TaYLi4O6 in C2, ε_[100] = +2.4%, uniaxial | DFT-r2SCAN | calculated Eg^dir: 4.551 eV
Ba2ZrSnO6 in Fm-3m, +2.4% shear strain between [001] and [110] | HSE06@PBE | calculated Eg^dir: 6.064 eV [experiment: unstrained BaZr0.5Sn0.5O3 (alloy, Pm-3m): band gap = 4.2 eV (UV-vis diffuse reflectance at room temperature)]
Ge4NH4I, free-standing 2D crystal | HSE06@PBE | calculated Eg^dir: 1.963 eV
InGa2P2As in P3m1, at 4 GPa | WC | calculated Eg^dir: 0.368 eV
MgNaBO3 in C2/c | HSE06@PBE | calculated Eg^dir: 5.360 eV
Sc2InN3 in C2/m, +3.6% shear strain between [010] and [001] | DFT-HSE06 | calculated Eg^dir: 2.920 eV
Sc2InAlN4 in C2/m, +0.8% uniaxial strain along [100] | AM05 | calculated Eg^dir: 1.757 eV
SnSi5C6 in P3m1 | HSE06@PBE | calculated Eg^dir: 3.563 eV
A-type yttria in P-3m1 | GW (G₀W₀@PBE) | calculated Eg^dir: 6.081 eV [experiment: Y2O3 (bixbyite, Ia-3): band gap = 5.5 eV]
CdHg5S6 in Pm | DFT-HSE06 | calculated Eg^dir: 0.592 eV
Mg4STe3 in P-4m2 | WC | calculated Eg^dir: 1.965 eV
GeSi5 in Pmma | GW (G₀W₀@PBE) | calculated Eg^dir: 1.160 eV
InB3N2P2 in Cm, cell parameters taken from GaB3N2P2 | GFN1-xTB (tight binding) | calculated Eg^dir: 0.164 eV
tungsten disulphide, free-standing 2D crystal, in-plane strain: +0.5%, biaxial | HSE06@PBE | calculated Eg^dir: 2.258 eV
indium(III) nitride, ε_[1-100] = +0.75%, uniaxial | DFT-HSE06 | calculated Eg^dir: 0.480 eV [experiment: unstrained InN (P63mc): band gap = 0.7 eV (300 K, direct)]
zirconium orthosilicate in Cmmm | GLLB-SC | calculated Eg^dir: 3.953 eV
rhombohedral BiFeO3 in R3c, at 8 GPa | DFT-r2SCAN | calculated Eg^dir: 1.768 eV
lead metaantimonate in R-3m, at p = 3 GPa | DFT-PBE | calculated Eg^dir: 2.338 eV
GeSiO4 in P21 | PBE0 | calculated Eg^dir: 6.680 eV
ZrBaO2Se in P4/mmm | DFT-PBEsol | calculated Eg^dir: 1.945 eV
CaZrO3 in P4mm | DFT-r2SCAN | calculated Eg^dir: 4.426 eV
Mo4S7Se in P3m1, -4.5% biaxial strain in the (0001) plane, other dimensions held | PBE+D3(BJ) | calculated Eg^dir: 1.392 eV
ZrSSe, free-standing 2D crystal, in-plane strain: +3%, biaxial | HSE06@PBE | calculated Eg^dir: 2.470 eV
lanthanum lutetium oxide in C2/m | r2SCAN+rVV10 | calculated Eg^dir: 4.391 eV [experiment: LaLuO3 (Pnma): optical gap = 5.6 eV (at an unstated temperature, on a single crystal)]
Sn2SSe3 in P-3m1, 12% unlike-species pairs, P-3m1 ordering | DFT-r2SCAN | calculated Eg^dir: 1.299 eV
Zn4Te3S in P-43m, (001) biaxial strain, ε∥ = -2.4%, ε⊥ = 0 | HSE06@PBE | calculated Eg^dir: 2.060 eV
Al2InAs3 in P3m1, under biaxial strain of -3% in the (0001) plane | DFT-r2SCAN | calculated Eg^dir: 1.322 eV
MgSnS2 in P4/nmm | PBE0@PBE | calculated Eg^dir: 2.312 eV
zirconium titanate in Cmmm, strained +2.25% in shear between [100] and [001] | DFT-HSE06 | calculated Eg^dir: 3.792 eV [experiment: unstrained ZrTiO4 (alloy, Pbcn): band gap = 3.65 eV (diffuse reflectance at room temperature)]
tetragonal perovskite PTO, under biaxial strain of +2.4% in the (001) plane | PW91 | calculated Eg^dir: 1.868 eV
ScSb3Se3Te3 in Cm | DFT (LDA) | calculated Eg^dir: 0.853 eV
aluminum antimonide, ε_[111] = -3%, uniaxial | DFT (LDA) | calculated Eg^dir: 1.379 eV [experiment: unstrained AlSb (F-43m): smallest direct gap = 2.3 eV (300 K)]